Calculated properties

[PBEsol] delta-Pd2Al3 in P-3m1, -2% uniaxial strain along [1-100]: mean density of states in a window of roughly ±0.2 eV centred on EF = 0.232 states/eV per atom, strain energy per atom = 3.658 meV/atom, uniaxial stress (tension positive) = -3.706 GPa
[r2SCAN+D3(BJ)] AsTe2 in C2/m, monoclinic: calculated lowest direct bandgap = 0.178 eV
[LDA] MnGeSe4 in C2/m, spins alternating (010) planes: magnetization M = 0.00 μB per atom
[r2SCAN+D3(BJ)] C22H19NOSe in P1, triclinic, P = 3 GPa: lowest optical phonon frequency at Γ (imaginary shown as negative) = 43.89 cm⁻¹
[PBEsol] GeRu in P6_3/mmc, hexagonal, B4-type starting model: ΔE relative to P213 = 602.8 meV/atom
[HSE06] kesterite Cu2GeS4Zn in I-4, tetragonal: c13 = 62.11 GPa, c33 = 107.5 GPa, c44 = 48.79 GPa, Voigt-Reuss-Hill Poisson ratio ν_VRH = 0.298, longitudinal acoustic velocity (polycrystalline average) = 5.341 km s⁻¹, transverse wave speed cT in a polycrystalline solid = 2.866 km s⁻¹
[r2SCAN] SnTe in P6_3/mmc, hexagonal, B4-type starting model: calculated density = 5.065 g/cm^3, average nearest-neighbor distance = 3.111 Å, length of lattice vector a = 5.388 Å, unit-cell parameter c = 6.423 Å, shortest interatomic distance involving Sn = 3.111 Å; vs experiment: SnTe (Fm-3m): density 6.445 g/cm³ (single crystal, 300 K)
[TM] Al2Ga6Y in P6/mmm, hexagonal: mean density of states in a window of roughly ±0.2 eV centred on EF = 0.393 states/eV per atom
[SevenNet-0 (machine-learned potential)] Li2CdSn in F-43m: mean atomic volume = 20.2 Å³ per atom
[PBEsol] FeO4Sb in I4_1md, tetragonal, moments aligned ferromagnetically: mean density of states in a window of roughly ±0.4 eV centred on EF = 0.362 states/eV per atom, near-EF spin polarization = -62.92 %, largest on-site spin moment = 2.557 μ_B
[PBEsol] Mg2S4Sn in P-3m1, trigonal: bulk elastic modulus = 53 GPa
[r2SCAN] Ag2PuCl6 in C2/m: magnetization M = 0.44 μB per atom
[SevenNet-0+D3(BJ) (machine-learned potential)] C4H16B5NO11 in P1, -1.5% biaxial strain in the (001) plane: mean atomic volume = 9.1 Å³ per atom; vs experiment: unstrained C4H16B5NO11 (P1): volume 9.50 Å³/atom (120 K, diffraction)
[CHGNet 0.3.0 (machine-learned potential)] A15 AuV3 in Pm-3n, cubic, under uniaxial strain of -2% in the [110] direction: strain energy per atom = 1.148 meV/atom, uniaxial stress (tension positive) = -1.435 GPa
[PBEsol] RuSc6Se2 in P-62m, hexagonal: mean density of states in a window of roughly ±0.2 eV centred on EF = 0.982 states/eV per atom
[HSE06] K3AlF6 in Fm-3m, -2% biaxial strain in the (001) plane: calculated electronic band gap = 8.74 eV